Calculated properties

- MoNScSn (No. 164): r²SCAN cell volume per atom 15.8 Å³ per atom
- Br3ClKOV (No. 1): rVV10 cell volume per atom 25.2 Å³ per atom
- SiP (R3m): r²SCAN+D3(BJ) cell volume per atom 20.3 Å³ per atom [lab value: SiP (Cmc21): volume = 20.64 Å³/atom (293 K, diffraction)]
- Mg2HgZn2Se5 (I-4m2), at 1.5 GPa: r²SCAN cell volume per atom 24.8 Å³ per atom
- Al6Fe3HfTi2 (No. 44): PET-OMat-S (machine-learned potential) cell volume per atom 14.0 Å³ per atom
- Ba2Ge3Rh2Si3 (No. 5): HSE cell volume per atom 20.0 Å³ per atom
- beta-tungsten diphosphide, (001) plane strained biaxially by +2%: r²SCAN+SOC cell volume per atom 15.2 Å³ per atom [lab value: unstrained WP2 (Cmc21): volume = 14.64 Å³/atom (diffraction)]
- IrNiIn4 (P4/mmm): OFR2 cell volume per atom 20.2 Å³ per atom
- AlHf2N (No. 166): GGA-PBEsol cell volume per atom 15.5 Å³ per atom
- WZ indium(III) phosphide, uniaxial strain ε = +1% along [1-100]: Vashishta (force field) cell volume per atom 26.0 Å³ per atom [lab value: unstrained InP (F-43m): volume = 25.03 Å³/atom (diffraction)]
- As2LiSb (No. 122): HSE cell volume per atom 26.3 Å³ per atom
- BaIn2Se3Te (No. 5): r²SCAN cell volume per atom 33.6 Å³ per atom
- Mg2CuGa3 (Pmm2): HSE12+SOC cell volume per atom 17.5 Å³ per atom
- Ca2Ga4Sr (No. 71), (001) plane strained biaxially by +3.6%: MS-PBEl cell volume per atom 28.3 Å³ per atom
- AsNO (No. 9): HSE cell volume per atom 15.2 Å³ per atom
- CuH3Ni (No. 221): PET-OMat-S (machine-learned potential) cell volume per atom 6.6 Å³ per atom